{"formula": "BaCr2O5", "sg": "Pmmn", "case": "uniaxial [001] strain of +1.5%", "xc": "HISS", "total magnetic moment per atom [Bohr magnetons per atom]": 0.00}
{"formula": "FeCo3", "sg": "I4/mmm", "xc": "r2SCAN meta-GGA", "total magnetic moment per atom [Bohr magnetons per atom]": 2.03}
{"formula": "NiFeSb2O8", "sg": "Cmmm", "xc": "r2SCAN meta-GGA", "remark": "doubtful", "total magnetic moment per atom [Bohr magnetons per atom]": 0.37}
{"formula": "Mo2FePt9", "sg": "P4/mmm", "xc": "BLYP", "remark": "doubtful", "total magnetic moment per atom [Bohr magnetons per atom]": 0.15}
{"formula": "CoPt2Cu3", "sg": "Pmmm", "case": "under biaxial strain of +1.5% in the (001) plane", "xc": "HSE06 hybrid DFT", "total magnetic moment per atom [Bohr magnetons per atom]": 0.44}
{"formula": "Pt2NiCo3", "sg": "C2/m", "xc": "rVV10", "total magnetic moment per atom [Bohr magnetons per atom]": 1.08}
{"formula": "CdFeC2O6", "sg": "R-3", "xc": "DFT (PBEsol)", "total magnetic moment per atom [Bohr magnetons per atom]": 0.40}
{"formula": "Ti2ZrMoS8", "sg": "P2/m", "xc": "r2SCAN+rVV10", "total magnetic moment per atom [Bohr magnetons per atom]": 0.15}
{"formula": "CrOCl (chromium(III) oxychloride)", "case": "freestanding sheet, uniaxial ΔL/L0 = +1% along the in-plane direction orthogonal to a shortest lattice vector", "xc": "LDA (VWN)+U", "total magnetic moment per atom [Bohr magnetons per atom]": 1.00}
{"formula": "URuGa", "sg": "P-62m", "case": "uniaxial [0001] strain of +2.25%", "xc": "mBEEF", "total magnetic moment per atom [Bohr magnetons per atom]": 0.64}
{"formula": "Rb2FeF5", "sg": "P4/mmm", "xc": "r2SCAN meta-GGA", "total magnetic moment per atom [Bohr magnetons per atom]": 0.00}
{"formula": "MoCu3Co2", "sg": "P-6m2", "xc": "DFT-LDA", "total magnetic moment per atom [Bohr magnetons per atom]": 0.54}
{"formula": "SrMn2Al9", "sg": "P6/mmm", "xc": "BEEF-vdW", "total magnetic moment per atom [Bohr magnetons per atom]": 0.24}
{"formula": "hexagonal close-packed nickel", "xc": "r2SCAN meta-GGA", "total magnetic moment per atom [Bohr magnetons per atom]": 0.73, "lab value": "Ni (fcc, Fm-3m): saturation moment per atom = 0.606 μB (0 K)"}
{"formula": "MnCo2Pd9", "sg": "P4/mmm", "xc": "DFT (PBEsol)", "total magnetic moment per atom [Bohr magnetons per atom]": 0.89}
{"formula": "Mn2HfTeO8", "sg": "Cmmm", "case": "ferromagnetic (001) planes stacked antiferromagnetically", "xc": "optB86b-vdW+U", "total magnetic moment per atom [Bohr magnetons per atom]": 0.00}
{"formula": "Co5Cu3", "sg": "R-3m", "xc": "MVS", "total magnetic moment per atom [Bohr magnetons per atom]": 1.15}
{"formula": "CuCo2Sn2", "sg": "Pmma", "case": "under biaxial strain of +1.6% in the (100) plane", "xc": "optB88-vdW", "total magnetic moment per atom [Bohr magnetons per atom]": 0.11}
{"formula": "full-Heusler Co2FeSi", "case": "+1.8% [001]/[110] shear strain", "xc": "optPBE-vdW", "total magnetic moment per atom [Bohr magnetons per atom]": 1.33, "lab value": "unstrained Co2FeSi (L2_1 Heusler, Fm-3m): saturation moment per atom = 1.492 μB (5 K, SQUID magnetometry)"}
{"formula": "NiPd3", "sg": "Cmmm", "case": "at the lattice parameters of PtPd3", "xc": "r2SCAN meta-GGA", "total magnetic moment per atom [Bohr magnetons per atom]": 0.52}
{"formula": "Co3Ni2", "sg": "P4/mmm", "case": "under biaxial strain of +2.25% in the (110) plane", "xc": "vdW-DF-cx", "total magnetic moment per atom [Bohr magnetons per atom]": 1.24, "lab value": "unstrained Co0.6Ni0.4 (alloy, Fm-3m): saturation moment per atom = 1.33 μB"}
{"formula": "Sc2NiGaO6", "sg": "R3", "case": "on the lattice of Sc2NiAlO6", "xc": "HSE12s", "total magnetic moment per atom [Bohr magnetons per atom]": 0.10}
{"formula": "MnFeGe", "sg": "Pmmn", "case": "under 2 GPa", "xc": "DFT (PBEsol)", "total magnetic moment per atom [Bohr magnetons per atom]": 1.57}
{"formula": "Hf3FeIr2", "sg": "P4/mmm", "xc": "r2SCAN meta-GGA", "remark": "doubtful: the run may have ended in a false, metastable or unconverged electronic or spin state", "total magnetic moment per atom [Bohr magnetons per atom]": 0.05}